Calculated properties

Task: estimate the r2SCAN result for strontium plumbate (SrPbO3) (space group #161).
Answer: net moment 0.00 μB/atom

Q: What does r2SCAN give for Li2AgAu (space group #225)?
A: The net moment is 0.00 μB/atom.

Q: What does r2SCAN give for AuZn5 (space group #189)?
A: The net moment is 0.00 μB/atom.

Task: estimate the r2SCAN result for Ti2Re (space group #164).
Answer: net moment 0.00 μB/atom

Q: What does r2SCAN give for ScPt2Zn (space group Fm-3m)?
A: The net moment is 0.00 μB/atom.

Task: estimate the HSE06 result for MgTeO4 (space group #13).
Answer: net moment 0.00 μB/atom

Task: estimate the r2SCAN result for CaCdZnP2 (space group #11).
Answer: net moment 0.00 μB/atom

Task: estimate the r2SCAN result for Ti2TaB4 (space group #25).
Answer: net moment 0.00 μB/atom

Q: What does r2SCAN give for HfFeC2 (space group #38)?
A: The net moment is 0.00 μB/atom.

As measured, FeB (Pnma) has a saturation moment per atom of 0.549 μB (powder, magnetometry).
Task: estimate the r2SCAN result for β-FeB (space group Pnma).
Answer: net moment 0.00 μB/atom

Task: estimate the r2SCAN+rVV10 result for K2(BH4)Cl (space group #115).
Answer: net moment 0.00 μB/atom

Task: estimate the r2SCAN result for SmAsO4 (space group I41/a) (remark: 4f moments left out).
Answer: net moment 0.00 μB/atom

Task: estimate the optB86b-vdW result for SrCaN (space group R-3m).
Answer: net moment 0.00 μB/atom

Q: What does r2SCAN+rVV10 give for thallium selenite (Tl2SeO3) (space group #150)?
A: The net moment is 0.00 μB/atom.

Q: What does PBE give for dipotassium ditelluride (KTe) (space group #194)?
A: The net moment is 0.00 μB/atom.

Task: estimate the r2SCAN result for Li7NiMo2O10 (space group #2) (remark: the magnetic order is undecided).
Answer: net moment 0.10 μB/atom

Task: estimate the r2SCAN+rVV10 result for Rb2LiLaI6 (space group I4/m).
Answer: net moment 0.00 μB/atom

Task: estimate the r2SCAN result for Ca2(O2)F2 (space group #164).
Answer: net moment 0.00 μB/atom

Q: What does r2SCAN give for chalcopyrite Ga2AsP?
A: The net moment is 0.00 μB/atom.

Task: estimate the r2SCAN result for RaNi2Ge (space group #194).
Answer: net moment 0.00 μB/atom

Q: What does r2SCAN give for Cs2CaSnO4 (space group #13)?
A: The net moment is 0.00 μB/atom.

Q: What does r2SCAN give for LiMnN2 (space group #194)?
A: The net moment is 0.00 μB/atom.

Task: estimate the r2SCAN result for SrZn5 (space group #62).
Answer: net moment 0.00 μB/atom

Task: estimate the HSE06 result for Ba2PbWO6 (space group #12).
Answer: net moment 0.00 μB/atom